Calculated properties

compound & space group & system & theory & remark & result & experiment \\
\hline
kesterite Cu2ZnSnSe4 & I-4 & - & PBEsol+U & - & theoretical band gap 0.21 eV & band gap = 1.0 eV \\
trigonal PtSeTe & P3m1, no. 156 & - & PBE+D3(BJ) & - & elastic constant C13 48.46 GPa; elastic constant C33 76.74 GPa; elastic constant C44 43.68 GPa; Poisson's ratio (Hill average) 0.268; longitudinal speed of sound in a polycrystal 3.577 km/s; transverse speed of sound in a polycrystal 2.014 km/s & - \\
Sc3InN4 & Pm-3m & -0.8% biaxial strain in the (001) plane & WC & - & volume 11.5 Å³ per atom & - \\
Mg2CdZn3O6 & P3m1 & +3% biaxial strain in the (0001) plane, other dimensions held & DFT (PBE) & - & mean distance to the nearest neighbour 2.041 Å; shortest distance from Cd to its first shell of neighbours 2.189 Å; longest distance from Cd to its first shell of neighbours 2.307 Å & - \\
face-centered cubic iridium & - & - & CHGNet 0.3.0 (machine-learned potential) & - & volume 14.6 Å³ per atom & volume = 14.15 Å³/atom (diffraction) \\
rhombohedral Ta$_4$NbC$_5$ & R-3m, no. 166 & under biaxial strain of -1.5% in the (0001) plane & DFT (PBE) & - & lattice constant a 3.120 Å; lattice constant c 39.22 Å; density 13.21 g/cm³; mean distance to the nearest neighbour 2.222 Å; shortest distance from C to its first shell of neighbours 2.215 Å; longest distance from C to its first shell of neighbours 2.235 Å & - \\
ScSbSTe$_2$ & - & two-dimensional (2D) nanosheet & DFT (PBEsol) & - & mean distance to the nearest neighbour 2.769 Å; height between the outermost atoms 6.769 Å; lattice constant a 3.969 Å; lattice constant b 7.038 Å; mean distance from the Sc site to its 6 nearest neighbours 2.799 Å & - \\
TaWMo2Se8 & Cm & +0.75% uniaxial strain along [001] & PBE+D3(BJ) & - & longest distance from Mo to its first shell of neighbours 2.551 Å; mean transverse strain -0.134 % & - \\
orthorhombic Ba$_3$HfZr$_2$O$_9$ & Cmmm, no. 65 & shear strain of +1.2% between the [100] and [001] directions & DFT (PBEsol) & - & energy relative to the unstrained cell 0.583 meV/atom; shear stress 1.066 GPa & - \\
monoclinic Sc$_5$InN$_6$ & C2/m, no. 12 & under biaxial strain of +0.8% in the (001) plane & DFT (PBE) & - & electron effective mass 0.45 electron masses & - \\
rhombohedral Zr$_2$Ti$_3$N$_5$ & R-3m, no. 166 & - & DFT (PBE) & - & volume 10.6 Å³ per atom & - \\
orthorhombic yttrium orthoaluminate & Imma, no. 74 & under biaxial strain of -2% in the (001) plane & DFT (PBEsol) & - & lattice constant a 5.093 Å; lattice constant b 7.267 Å; lattice constant c 5.299 Å; density 5.550 g/cm³; mean distance to the nearest neighbour 1.944 Å; shortest distance from Al to its first shell of neighbours 1.872 Å & unstrained YAlO3 (Pnma): density = 5.37 g/cm³ (298 K, Ce-activated) \\
tetragonal Hf$_2$SnSiO$_8$ & I-4m2, no. 119 & - & SevenNet-l3i5 (machine-learned potential) & without LO-TO splitting & highest zone-center phonon 912 cm⁻¹ & - \\
tetragonal sodium lanthanum titanate & P4/mmm, no. 123 & shear strain of +3.6% between the [100] and [001] directions & SevenNet-l3i5 (machine-learned potential) & - & energy relative to the unstrained cell 3.707 meV/atom; shear stress 2.756 GPa & - \\
Mo$_{2}$WTiS$_{8}$ & P3m1, No. 156 & - & PET-OMat-S (machine-learned potential) & doubtful: it includes the strain energy of another functional's geometry & formation energy -0.90 eV per atom & - \\
rhombohedral InAlO$_3$ & R32, no. 155 & - & PBE0@PBE & - & theoretical smallest direct gap 4.910 eV & - \\
MnZn4S5 & P3m1 & P3m1 order with 20% unlike pairs & PBE+U & - & largest spin moment on one atom 4.545 μB & - \\
cubic Hf$_4$Ni$_7$Ge$_6$ & Im-3m, no. 229 & - & DFT (PBE) & - & formation energy -0.58 eV per atom & - \\
MoTe2 & - & sheet, -0.8% biaxial strain in its plane & DFT (PBE) & - & density of states within about 0.2 eV of the Fermi level 0.255 states/eV per atom & - \\
spinel iron chromite & - & uniaxially strained by -2% along [110] & PET-OMat-S (machine-learned potential) & - & energy relative to the unstrained cell 2.618 meV/atom; uniaxial stress, positive in tension -3.439 GPa & - \\
rhombohedral Co$_4$NiSi$_{10}$ & R-3m, no. 166 & under biaxial strain of +0.8% in the (10-10) plane & DFT-LDA & - & lattice constant c 46.14 Å; density 5.141 g/cm³; mean distance to the nearest neighbour 2.275 Å; shortest distance from Si to its first shell of neighbours 2.256 Å; longest distance from Si to its first shell of neighbours 2.656 Å; strain normal to the (10-10) plane -0.705 % & - \\
Sn4S2SeTe & Pm & - & rev-vdW-DF2 & - & hole mass (harmonic mean over directions) 0.630 m_e & - \\
tetragonal NaNbO3 & P4/mbm & +1% biaxial strain in the (110) plane & DFT (PBE) & - & volume 12.4 Å³ per atom & unstrained NaNbO3 (Pbcm): volume = 11.88 Å³/atom (diffraction) \\
SiGe & Imm2 & - & DFT (PBEsol) & - & shear modulus (Hill average) 56.43 GPa; Young's modulus (Hill average) 137.5 GPa; Poisson's ratio (Hill average) 0.218; Vickers hardness (empirical estimate) 8.521 GPa; longitudinal speed of sound in a polycrystal 6.310 km/s & - \\